Crystal; Symmetry; System; observed; Theory; Remark; Result
Sr2Sc2Sn2O; I4/mmm; -; -; vdW-DF3-opt2; -; magnetization M 0.00 μ_B/atom
Ba3Sn2S7; P21/c; -; -; r²SCAN+rVV10; -; magnetization M 0.00 μ_B/atom
BaTaO3; Pm-3m; (310) facet; -; r2SCAN meta-GGA; -; surface energy 1.25 J m⁻²
YMgNi4; F-43m; (100) surface; -; r2SCAN meta-GGA; -; surface energy 1.82 J m⁻²
HfTe4; P4/mcc; -; -; r2SCAN meta-GGA; -; "shear modulus G 24 GPa; E-modulus 56 GPa"
BaCuTe2; P4/nmm; -; -; r2SCAN meta-GGA; -; V/N 31.1 Å3/atom
MgHg4In2Te8; I-4m2; -; -; r²SCAN+rVV10; -; "shear modulus G 14 GPa; E-modulus 36 GPa"
weberite-type Ba2U2O7; -; -; -; r2SCAN meta-GGA; -; "density ρ 7.52 g cm⁻³; E_hull (compound itself excluded from the hull) -85 meV per atom; crystal binding energy relative to isolated atoms 6.72 eV/atom"
Zr10Sn7; P-31m; -; -; r2SCAN meta-GGA; -; magnetization M 0.00 μ_B/atom
BaPb3-type YAl3; -; (10-11) facet; -; r2SCAN meta-GGA; -; E_vac − E_F 3.40 eV
Ho5Sb3; P63/mcm; -; -; r2SCAN meta-GGA; -; "shear modulus G 41 GPa; E-modulus 105 GPa"
Ce3P2Te; P-3m1; (10-12) surface; -; r2SCAN meta-GGA; on (10−12), N next to Ce, H to Ce and P; "r2SCAN activation energy for dissociation of adsorbed NH3 1.13 eV; DFT-r2SCAN reaction barrier for NH3 dissociation starting from the free molecule and clean surface 0.24 eV; r2SCAN dissociative adsorption energy of NH3 (adjacent fragments) -0.02 eV; r2SCAN transition-state energy for NH3 dissociation 0.239 eV"
MnCuAl2; P4/mmm; (103) facet; -; r2SCAN meta-GGA; -; E_vac − E_F 4.41 eV
MgZnSn2As4; I-4; substitutional Cu on the Zn site (Cu_Zn); -; the study of a defect (r²SCAN+rVV10, against HSE06's band edges); -; defect formation energy at mid-gap under the most favorable growth conditions 0.38 eV
Ba2SrI6; P-62m; -; -; r²SCAN+rVV10; -; "density ρ 5.21 g cm⁻³; E_hull (compound itself excluded from the hull) -2 meV per atom; crystal binding energy relative to isolated atoms 3.73 eV/atom"
HoGa3; P63/mmc; -; HoGa3 (δ, β-PuAl3 type, P63/mmc): density = 8.26 g/cm³ (X-ray diffraction); r²SCAN+rVV10; -; "density ρ 8.44 g cm⁻³; E_hull (compound itself excluded from the hull) 10 meV per atom; Fermi-level density of states 0.27 per eV per atom"
Ba3O; Cmme; (010) facet; -; DFT-LDA; -; surface energy 0.27 J m⁻²
La3Ni3Zn; Cmcm; -; -; r²SCAN+rVV10; -; "elongation of the equilibrium crystal habit 1.2; Wulff shape flatness 1.01; area fraction of the dominant facet family in the Wulff shape 19.2 %; surface energy weighted by Wulff facet area fractions 1.13 J m⁻²; formation energy at a particle size of 5 nm -0.114 eV/atom; sphericity of the Wulff shape 0.95"
LaNi2Ge2; I4/mmm; -; -; r2SCAN meta-GGA; -; "elongation of the equilibrium crystal habit 1; Wulff shape flatness 1.36; surface energy weighted by Wulff facet area fractions 1.15 J m⁻²; formation energy at a particle size of 5 nm -0.539 eV/atom; sphericity of the Wulff shape 0.92"
SiTe; R3m; -; -; optB86b-vdW; -; V/N 25.1 Å3/atom
scheelite-type YVO4; I41/a; -; YVO4 (I41/amd): volume = 13.28 Å³/atom (diffraction); r²SCANh; -; V/N 11.7 Å3/atom
La2Ti2O7; P21; Zn interstitial (Zn_i); -; r²SCAN, against HSE06's band edges; -; min(E_T − E_V, E_C − E_T) for the deepest defect level 0.38 eV
AsSe2; C2; -; -; r²SCAN+D4; -; "density ρ 4.78 g cm⁻³; E_hull (compound itself excluded from the hull) 15 meV per atom"
YPtP; P-6m2; -; -; r2SCAN meta-GGA; -; formation enthalpy -1.52 eV/atom